Calculations on orthorhombic H$_{5}$LaRu (Immm) with r2SCAN yield a volume of 10 Å³ per atom. Calculations on tetragonal KScTe$_{2}$ (I4/mcm) with r²SCAN+rVV10 yield a volume of 35 Å³ per atom. With r2SCAN, we obtain for orthorhombic Al$_{3}$LaP$_{4}$ (Ama2) a volume of 21 Å³ per atom. Calculations on tetragonal AgAsO$_{5}$Th$_{3}$ (P4/nmm) with r2SCAN yield a volume of 16 Å³ per atom. With r²SCAN+rVV10, we obtain for CeCd2O2F4 (P-3m1) a volume of 13 Å³ per atom. With r²SCAN+D4, we obtain for rhombohedral As$_{2}$HfSe$_{2}$ (R-3m) a volume of 25 Å³ per atom. Calculations on LiAg2CoF6 (I4/m) (no spin) with r²SCAN+U yield a volume of 11 Å³ per atom. With PBEsol, we obtain for Na5SbS4Br2 (Amm2) a volume of 27 Å³ per atom. Calculations on tetragonal HgLi$_{2}$O$_{2}$ (I4/mmm) with r²SCAN+D4 yield a volume of 14 Å³ per atom. Calculations on orthorhombic NPS (I2$_{1}$2$_{1}$2$_{1}$) with r²SCAN+rVV10 yield a volume of 17 Å³ per atom. Calculations on orthorhombic FeRbSSe (Immm) with r²SCAN+rVV10 yield a volume of 27 Å³ per atom. Calculations on orthorhombic LaOS (Cmce) with r2SCAN yield a volume of 20 Å³ per atom. As measured, it has a volume of 19.43 Å³/atom (diffraction).